Within TPSS, PbRb2Te2 in Ibam (remark: doubtful: it includes the strain energy of another functional's geometry) is found to have an enthalpy of formation of -0.80 eV per atom.

Within AK13, InN3W in Pmc2_1 ((001) plane strained biaxially by +3%) is found to have an optical absorption threshold at 10 per micron of 2.164 eV, an optical reflectance for 589 nm light of 36.56 %, a refractive index at a wavelength of 589 nm of 4.013, an extinction coefficient at 589 nm of 0.414, a refractive index at a wavelength of 193 nm of 1.865 and an extinction coefficient at 193 nm of 1.631.

Within rVV10, C3H9ClSn in P21/m is found to have a volume of 11.4 A^3/atom.

Cd5Mg2STe6 in Cm (+1% uniaxial strain parallel to [010]) was studied in hybrid DFT (HSE06), where its computed band-gap energy equals 1.78 eV.

Cr2NiAu in P4/mmm (-1.2% uniaxial strain along [110]) was studied in hybrid DFT (HSE06), where its total magnetic moment per atom equals 0.24 μ_B/atom.

Within GFN1-xTB (tight binding), Nb2S8TaW in P-6m2 (remark: doubtful: it relaxed to a cell whose proportions differ from the given one's by over 8%) is found to have an electronic DOS in a window of about ±0.4 eV centered on the Fermi energy of 0.679 states/eV per atom.

Experiment gives unstrained Fe3Ga (Pm-3m) a volume of 12.67 Å³/atom (diffraction). Within DFT (LDA), D019 Fe3Ga in P6_3/mmc (-1% uniaxial strain parallel to [0001]) is found to have a volume of 11.0 A^3/atom.

Within DFT (PBEsol), CrRu8 in I4/mmm is found to have an electronic DOS in a window of about ±0.2 eV centered on the Fermi energy of 1.161 states/eV per atom.

Cs4BeAsP in R3m was studied in hybrid DFT (HSE06), where its unit-cell edge length a equals 6.167 angstrom, its c equals 26.97 angstrom, its calculated density equals 3.625 g/cm3 and its average nearest-neighbor distance equals 2.948 angstrom.

Co2Ge6Ni3Pt in Pm was studied in MACE-MPA-0 (machine-learned potential), where its enthalpy of formation equals -0.18 eV per atom.

Cd3STe2 in Imm2 (-2% biaxial strain in the (001) plane) was studied in r2SCAN+rVV10, where its me* equals 0.10 m₀.

Within r2SCAN+D3(BJ), C8H12 in C2/c (remark: doubtful) is found to have a me* of 1.63 m₀.

Within PET-MAD-S 1.6 (machine-learned potential), Cd2Sb2Zn in P3m1 is found to have an enthalpy of formation of -0.02 eV per atom.

Within r2SCAN+D3(BJ), In2S2Se in R-3m is found to have a bulk elastic modulus of 40 GPa.

Within DFT (PBEsol), LiAg2TaSe4 in C2 is found to have a volume of 25.3 A^3/atom.

Fe2NbZr3 in P4/mmm was studied in DFT (r2SCAN), where its C33 equals 204.8 GPa, its C44 equals 64.33 GPa, its Poisson's ratio (Voigt–Reuss–Hill average) equals 0.314, its aggregate compressional wave velocity VP equals 5.512 km s⁻¹, its polycrystalline transverse sound velocity equals 2.870 km s⁻¹ and its Debye temperature from elastic constants equals 369.5 K.

B2Ni5Pd in Immm was studied in DFT (PBEsol), where its bulk elastic modulus equals 225 GPa.

Experimentally, AsSU (P4/nmm) has a saturation moment per atom of 0.39 μB (4.2 K, spontaneous moment from easy-axis magnetisation). Within N12, AsSU in I4/mmm is found to have a total magnetic moment per atom of 0.75 μ_B/atom.

Ca2RuAsO6 in C2/m was studied in DFT (PBEsol), where its total magnetic moment per atom equals 0.09 μ_B/atom.

Within PBEsol+DMFT, Se8SnTa2V in P3m1 (-2% uniaxial strain parallel to [11-20]) is found to have a computed band-gap energy of 0.00 eV.

Within DFT (PBEsol), Ag2LaY3 in P4/mmm (+3.6% uniaxial strain parallel to [110]) is found to have a volume of 26.6 A^3/atom.

Fe2Pd3Ni in C2/m was studied in MACE-MPA-0 (machine-learned potential), where its volume equals 13.9 A^3/atom.

Within DFT (PBEsol), Ca2ZnO2I2 in C2/m is found to have a frequency of the lowest Γ-point optical mode (negative values denote imaginary frequencies) of 55.24 cm⁻¹, an optical absorption threshold at 10 per micron of 4.075 eV, an optical reflectance for 589 nm light of 16.73 %, a refractive index at a wavelength of 589 nm of 2.384, an extinction coefficient at 589 nm of 0.000 and a refractive index at a wavelength of 193 nm of 2.226.

Br2ILi in P6_3/mmc was studied in WC, where its computed band-gap energy equals 0.38 eV.

Co4Ga3InLa2 in P-4m2 (uniaxial ε_[001] = +1%, ε⊥ = 0) was studied in DFT (r2SCAN), where its average nearest-neighbor distance equals 2.590 angstrom, its shortest bond length from La to its first coordination sphere equals 3.151 angstrom and its longest La bond length in the first coordination shell equals 3.489 angstrom.

As measured, AgCNS (C2/c) has a band gap of 3.4 eV (powder, nanostructure, diffuse reflectance). Within N12-SX, monoclinic AgCNS (-3% uniaxial strain parallel to [100]) is found to have a computed band-gap energy of 3.45 eV.

Cu2InRh in Pmm2 was studied in DFT (r2SCAN), where its bulk elastic modulus equals 145 GPa.

Gd2GeNi8Si in Immm was studied in SOGGA, where its total magnetic moment per atom equals 1.18 μ_B/atom.

AgCu6Ni2Sn3 in Imm2 was studied in SevenNet-0 (machine-learned potential), where its frequency of the lowest Γ-point optical mode (negative values denote imaginary frequencies) equals 44.10 cm⁻¹.

Within DFT (PBEsol), Sc2Sb4O8BrCl in I4/mmm is found to have a C13 of 38.99 GPa, a C33 of 95.30 GPa, a C44 of 35.82 GPa, a Poisson's ratio (Voigt–Reuss–Hill average) of 0.257, an aggregate compressional wave velocity VP of 5.213 km s⁻¹ and a polycrystalline transverse sound velocity of 2.982 km s⁻¹.

potassium hexafluorophosphate (KPF6) in R-3 (+5.4% [0001]/[11-20] shear strain) was studied in PET-OMat-S+D3(BJ) (machine-learned potential), where its total energy per atom referenced to zero strain equals 0.972 meV/atom and its shear stress σs equals 0.444 GPa.

Li2S2SiTe2Zn in C2 was studied in DFT (PBEsol), where its G_VRH equals 16.09 GPa, its Hill-averaged Young's modulus equals 42.52 GPa, its Poisson's ratio (Voigt–Reuss–Hill average) equals 0.321, its aggregate compressional wave velocity VP equals 3.975 km s⁻¹ and its polycrystalline transverse sound velocity equals 2.042 km s⁻¹.